First-principles data

formula & symmetry & method & remark & heat of formation [eV per atom] & measured \\
\hline
In$_4$AlGa$_3$O$_{12}$ & R3 & GGA-PBE & - & -1.8 & - \\
GaAlP2 & P-4m2 & GGA-PBEsol & doubtful: it includes the strain energy of another functional's geometry & -0.5 & - \\
TaNbTi6Si8 & Fmmm & PET-OMat-S (machine-learned potential) & - & -0.5 & - \\
TiNi3-type ThPd$_3$ & - & GGA-PBEsol & - & -0.9 & formation enthalpy -344 kJ/mol, or -0.892 eV per atom (give or take 0.033, by high-temperature direct synthesis calorimetry) \\